Compound & Symmetry & Method & Remark & Result & expt. \\
\hline
Ba$_2$GeTe$_2$Se$_2$ & P2$_1$/m, No. 11 & hybrid DFT (HSE06) & - & calculated band gap 1.55 eV & - \\
tetragonal Sn(110)/hexagonal LaGa$_2$(10-11) junction, lattice match 2 & - & r²SCAN+rVV10 & - & work of separation 1.62 J/m²; shortest distance across 2.75 Å; contact potential 0.759 eV & - \\
Pm-3m LaPd3(110) on P63/mmc Mo2GaC(10-10), fit 2 & - & r²SCAN+rVV10 & - & work of separation 2.67 J/m²; shortest distance across 2.10 Å; contact potential -0.121 eV & - \\
wurtzite-stannite Cu$_2$CdGeS$_4$ & Pmn2$_1$, No. 31 & DD-r²SCANH with spin-orbit coupling & - & calculated band gap 1.73 eV & band gap 2.05 eV (orthorhombic wurtzite-like, quoted from earlier experiment) \\
film of CsCl-type PrHg(100) on tetragonal MgAs$_4$(100), lattice match 3 & - & r²SCAN+rVV10 with HSE06 band edges & this method failed a lab check: a barrier's change between two metals on one substrate; 4f levels left out & electron barrier 0.652 eV; hole barrier 0.751 eV & - \\
Lu$_5$Ga$_3$ & P6$_3$/mcm, No. 193 & DFT (r2SCAN) & - & magnetic moment 0.00 μB per atom & - \\
rhombohedral NiTiO$_3$(10-11) covered by tetragonal Ba$_2$HfS$_4$(001) & - & r²SCAN+rVV10 with HSE06 band edges & - & valence offset (film less substrate) 0.828 eV; conduction offset (film less substrate) -1.71 eV & - \\
film of hexagonal LiPd(10-10) on monoclinic YTaO$_4$(010) & - & r²SCAN+rVV10 with HSE06 band edges & this method failed a lab check: a barrier's change between two metals on one substrate & electron barrier 0.919 eV; hole barrier 4.71 eV & - \\
GaSb/In$_{0.625}$Al$_{0.375}$As$_{0.6875}$Sb$_{0.3125}$ heterojunction on GaSb(001) & - & HSE06+SOC & - & electron barrier from the first layer into the second -0.327 eV; hole barrier from the first layer into the second 0.471 eV; calculated first layer's gap 0.589 eV; calculated second layer's gap 0.734 eV & - \\
Fm-3m Rh2P(100) on P4mm BaTiO3(100) & - & r²SCAN+rVV10 & this method failed a lab check: work of separation & work of separation 3.11 J/m² & - \\
Ta$_2$Ga & P4$_2$/mnm, No. 136 & DFT (r2SCAN) & - & density 14.29 g/cm³; energy above competing phases 32 meV/atom; cohesive energy 6.53 eV/atom; states at Fermi level 0.47 per eV per atom & - \\
triclinic Te$_3$SeO$_8$(001)/hexagonal MoTe$_2$(0001) junction & - & r²SCAN+rVV10 & - & work of separation 0.239 J/m²; shortest distance across 3.26 Å; interface dipole -0.0965 eV & - \\